* monoclinic BNaO2 in P21/c: a learned potential, on a structure that the potential relaxed and DFT didn't MLIP-relaxed volume (no DFT relaxation) 12.70 A^3/atom, MLIP formation energy (MLIP-relaxed structure, no DFT relaxation) -2.502 eV/atom, energy relative to competing phases from a machine-learning potential, on a geometry optimized with the potential but not with DFT 44 meV per atom; vs measured: BNaO2 (R-3c): volume = 11.08 Å³/atom (diffraction), formation enthalpy = -2.531 eV/atom (298 K)
* SbPO4 in Cm: a learned potential, on a structure that the potential relaxed and DFT didn't MLIP-relaxed volume (no DFT relaxation) 13.56 A^3/atom, MLIP formation energy (MLIP-relaxed structure, no DFT relaxation) -2.121 eV/atom, energy relative to competing phases from a machine-learning potential, on a geometry optimized with the potential but not with DFT 13 meV per atom
* orthorhombic Be2ScSi4Ti3 in Amm2: a learned potential, on a structure that the potential relaxed and DFT didn't MLIP-relaxed volume (no DFT relaxation) 14.32 A^3/atom, MLIP formation energy (MLIP-relaxed structure, no DFT relaxation) -0.449 eV/atom, energy relative to competing phases from a machine-learning potential, on a geometry optimized with the potential but not with DFT 175 meV per atom
* tetragonal InLi2Sn2 in I4/mmm: a learned potential, on a structure that the potential relaxed and DFT didn't MLIP-relaxed volume (no DFT relaxation) 21.05 A^3/atom, MLIP formation energy (MLIP-relaxed structure, no DFT relaxation) -0.194 eV/atom, energy relative to competing phases from a machine-learning potential, on a geometry optimized with the potential but not with DFT 108 meV per atom
* tetragonal F4Na2Pd in P4/mmm: a learned potential, on a structure that the potential relaxed and DFT didn't MLIP-relaxed volume (no DFT relaxation) 13.80 A^3/atom, MLIP formation energy (MLIP-relaxed structure, no DFT relaxation) -2.217 eV/atom, energy relative to competing phases from a machine-learning potential, on a geometry optimized with the potential but not with DFT 96 meV per atom
* hexagonal Nb2AlCH in P63mc: a learned potential, on a structure that the potential relaxed and DFT didn't MLIP-relaxed volume (no DFT relaxation) 12.02 A^3/atom, MLIP formation energy (MLIP-relaxed structure, no DFT relaxation) -0.409 eV/atom, energy relative to competing phases from a machine-learning potential, on a geometry optimized with the potential but not with DFT 129 meV per atom
* MgNiH3 in Pm-3m: a learned potential, on a structure that the potential relaxed and DFT didn't MLIP-relaxed volume (no DFT relaxation) 7.25 A^3/atom, MLIP formation energy (MLIP-relaxed structure, no DFT relaxation) -0.147 eV/atom, energy relative to competing phases from a machine-learning potential, on a geometry optimized with the potential but not with DFT 58 meV per atom
* tetragonal AuLa2Rh2 in P4/mbm: a learned potential, on a structure that the potential relaxed and DFT didn't MLIP-relaxed volume (no DFT relaxation) 21.80 A^3/atom, MLIP formation energy (MLIP-relaxed structure, no DFT relaxation) -0.686 eV/atom, energy relative to competing phases from a machine-learning potential, on a geometry optimized with the potential but not with DFT 34 meV per atom
* tetragonal O5P2 in I41: a learned potential, on a structure that the potential relaxed and DFT didn't MLIP-relaxed volume (no DFT relaxation) 14.78 A^3/atom, MLIP formation energy (MLIP-relaxed structure, no DFT relaxation) -2.224 eV/atom, energy relative to competing phases from a machine-learning potential, on a geometry optimized with the potential but not with DFT 33 meV per atom; vs measured: O5P2 (Pnma): volume = 11.69 Å³/atom (diffraction); P4O10 (phase not stated): formation enthalpy = -713.2 kcal/mol, or -2.209 eV/atom (298 K, relative to white phosphorus)
* BaSiS3 in P63/mmc: a learned potential, on a structure that the potential relaxed and DFT didn't MLIP-relaxed volume (no DFT relaxation) 21.62 A^3/atom, MLIP formation energy (MLIP-relaxed structure, no DFT relaxation) -1.404 eV/atom, energy relative to competing phases from a machine-learning potential, on a geometry optimized with the potential but not with DFT 197 meV per atom
* monoclinic MgMoN3Na in Cc: a learned potential, on a structure that the potential relaxed and DFT didn't MLIP-relaxed volume (no DFT relaxation) 14.16 A^3/atom, MLIP formation energy (MLIP-relaxed structure, no DFT relaxation) -0.549 eV/atom, energy relative to competing phases from a machine-learning potential, on a geometry optimized with the potential but not with DFT 114 meV per atom